ordered Al₁.₅Ga₁.₅N₂P (space group No. 38)
functional: PBE+D3(BJ)
formation energy: -0.31 eV per atom

GeSe, freestanding sheet, uniaxial strain εxx = +2.4%, x ∥ shortest lattice vector
functional: DFT (LDA)
remark: doubtful: the k-points may have missed a band edge, or a crossing of bands
electron affinity: 3.80 eV

WS₂ (space group No. 194), ε_[112̄0] = +1%, uniaxial
functional: GFN1-xTB (tight binding)
volume: 17.2 Å³ per atom
experiment: unstrained WS2 (P63/mmc): volume = 17.68 Å³/atom (diffraction)

Ga₂AlN₃ (space group No. 9), ε_[100] = -1%, uniaxial
functional: DFT (PBEsol)
electron effective mass: 0.22 electron masses

Ni₆BSi₂ (space group No. 189), ε_biax = +0.8% in the (101̄0) plane
functional: DFT (LDA)
volume: 9.8 Å³ per atom
experiment: unstrained Ni6BSi2 (P-62m): volume = 10.38 Å³/atom (diffraction)

ZrHf₃CN₃ (space group No. 160), +1% uniaxial deformation along [0001], cell otherwise fixed
functional: DFT (r2SCAN)
density of states within about 0.2 eV of the Fermi level: 0.281 states/eV per atom

rock-salt MgSe
functional: DFT (PBEsol)
mean electronic relative permittivity: 6.709
experiment: electronic permittivity = 5.9 (rock salt)

rhombohedral LaGaO3 (space group R-3c)
functional: DFT (PBEsol)
calculated smallest direct gap: 3.828 eV
experiment: LaGaO3 (Pnma): band gap = 4.4 eV